Q: What does SCAN give for rock-salt terbium mononitride?
A: The volume is 14.8 Å³ per atom.
As measured, it has a volume of 15.01 Å³/atom (diffraction).

Task: estimate the PBEsol result for fluorite-type LaH2 (space group Fm-3m).
Answer: volume 14.6 Å³ per atom
Experiment gives it a volume of 15.17 Å³/atom (diffraction).